First-principles data

- orthorhombic silicon diselenide in Ibam, +1.5% equibiaxial strain in (001), other strain components zero: PBEsol+D3 (remark: doubtful: it relaxed to a cell whose proportions differ from the given one's by over 8%; without LO-TO splitting) highest phonon wavenumber at q = 0 (without LO–TO splitting) 508 cm^-1 [observed: unstrained SiSe2 (bulk chain structure of edge-sharing tetrahedra, Ibam): highest zone-centre phonon 515 cm⁻¹ (Raman)]